formula	space group	case	method	remark	result	observed
Ti3V2N4	C2/m	at 4 GPa	HISS	-	density of states within about 0.2 eV of the Fermi energy 0.154 states/eV per atom	-
ScCN2F	Cmcm	-	MS1	-	hole effective mass mh* harmonically averaged over directions 0.787 m0	-
HfTi2SnS8	P3m1	at 2 GPa	SCAN+rVV10	-	effective mass of electrons 0.97 m0	-
ordered RuAs1.5P0.5	Pm	-1.2% biaxial strain in the (001) plane	HSE06	-	largest As–ligand distance in the first coordination shell 2.484 Å; out-of-plane strain ε⊥ for the (001) orientation 0.458 %	-
ZrNiBi	Cmcm	-	r2SCAN+D3(BJ)	-	formation energy per atom -0.42 eV per atom	-
ordered ZnGa0.5Al0.5	C2/m	+2.4% biaxial strain in the (001) plane, other dimensions held	r2SCAN	-	⟨σ∥⟩ (tension positive) 4.260 GPa	-
K2CuTlF6	Fm-3m	-	PBEsol+DMFT	-	largest screened d-shell local moment in the paramagnetic phase 0.785 Bohr magnetons; highest instantaneous on-site magnetic moment of the d electrons 0.989 Bohr magnetons	-
Sr2TiPtO6	Fm-3m	-	r2SCAN	-	theoretical VBM–CBM gap 1.37 eV	-
Mg3Cd2ZnTe6	P-4m2	-	PET-OMAD-S (machine-learned potential)	-	elastic tensor component C44 17.17 GPa; νH 0.349; vL (polycrystal) 3.413 km/s; vt (polycrystal) 1.645 km/s; θD from the mean sound velocity 172.2 K	-
In4Sb3Se	Pmm2	-	r2SCAN	-	density of states within about 0.2 eV of the Fermi energy 0.426 states/eV per atom	-
YSi2	P6/mmm	-	LDA	-	density of states within about 0.2 eV of the Fermi energy 0.575 states/eV per atom; mean Fermi velocity ⟨vF⟩ 7.083 10⁵ m/s	-
ordered Zr0.5Ti0.5O2	Pmmm	-	rigid-ion Morse (force field)	-	average volume per atom 11.8 Å^3/atom	-
VRuCoAg	Pmmm	-	PBEsol	doubtful	νH 0.286; vL (polycrystal) 6.030 km/s; vt (polycrystal) 3.298 km/s; θD from the mean sound velocity 464.6 K	-
Co2NiSn	P4/mmm	-	HSE06	doubtful: it includes the strain energy of another functional's geometry	formation energy per atom -0.01 eV per atom	-
In3TiCu2O6	C2/m	-	PBEsol	doubtful: the result may have an error that comes from the set-up or the analysis	maximum site-projected spin moment 0.219 Bohr magnetons	-
Ag2CdSnTeS2Se	Cm	-1.2% uniaxial strain along [010]	SOGGA	-	average volume per atom 26.2 Å^3/atom	-
SnSb2O6	P-31m	-	MACE-MPA-0 (machine-learned potential)	-	formation energy per atom -1.57 eV per atom	-
CsCrTe2	R3m	+0.5% biaxial strain in the (0001) plane	PBEsol+DMFT	-	theoretical VBM–CBM gap 0.84 eV	-
CoNi3Pt4	I4/mmm	-	r2SCAN	-	density of states within about 0.2 eV of the Fermi energy 0.900 states/eV per atom; electron spin polarization in an energy window around EF -60.85 %; maximum site-projected spin moment 2.176 Bohr magnetons	-
Rb3NbO8	I-42m	on the lattice of K3NbO8	r2SCAN	-	average nearest-neighbor distance 1.828 Å; d_avg (Rb site to first-shell neighbours) 2.920 Å	-
CuInSe2	R-3m	-1.5% biaxial strain in the (0001) plane	PBEsol	-	density of states within about 0.2 eV of the Fermi energy 0.496 states/eV per atom; mean Fermi velocity ⟨vF⟩ 5.072 10⁵ m/s; elastic strain energy 3.336 meV atom⁻¹; ⟨σ∥⟩ (tension positive) -1.915 GPa	-
CdSnZn2Te4	I-4	-0.75% biaxial strain in the (001) plane	HSE06	-	theoretical VBM–CBM gap 0.93 eV	-
Cr2Ga	I4/mcm	-	vdW-DF3-opt2	-	average volume per atom 12.9 Å^3/atom	-
CuRh2O4	Fd-3m	-	SCAN	-	density of states within about 0.4 eV of the Fermi energy 0.648 states/eV per atom; electron spin polarization in an energy window around EF -51.20 %; maximum site-projected spin moment 0.399 Bohr magnetons	CuRh2O4 (tetragonally distorted spinel, I41/amd): ordered moment 0.56 μB (powder, for Cu, 4 K, neutron scattering)
Ni5GaAs	P4/mmm	-	r2SCAN	-	theoretical density 8.732 g/cc; average nearest-neighbor distance 2.371 Å; a-axis lattice constant 3.628 Å; unit-cell parameter c 6.330 Å; mean bond length between the Ga site and its 12 nearest neighbours 2.520 Å	-
Ge2Sn3C3	Pm	+1.5% uniaxial strain along [100], other dimensions held	LDA	-	density of states within about 0.2 eV of the Fermi energy 0.060 states/eV per atom	-
BeAg2GeS4	I-42m	on the lattice of BeAg2SnS4	PET-MAD-S 1.6 (machine-learned potential)	-	bulk modulus B0 50 GPa	-
IrNi4CuAl4	Cm	-3% biaxial strain in the (100) plane	PET-OMat-S (machine-learned potential)	-	elastic strain energy 21.52 meV atom⁻¹; ⟨σ∥⟩ (tension positive) -9.880 GPa	-
NbMoSe4	R3m	at 4 GPa	r2SCAN+D3(BJ)	-	relative volume variation -6.904 %	-
Ti3Pd4	I4/mmm	-	EAM (force field)	doubtful: the cell is unstable against strain in DFT	elastic tensor component C44 79.62 GPa; νH 0.408	-
fluoroperovskite TlCaF3	-	-	r2SCAN	-	median energy of optical transitions 8.456 eV	-
Ga3As2Sb	Immm	on the lattice of In3As2Sb	PBEsol	-	density of states within about 0.2 eV of the Fermi energy 0.623 states/eV per atom	-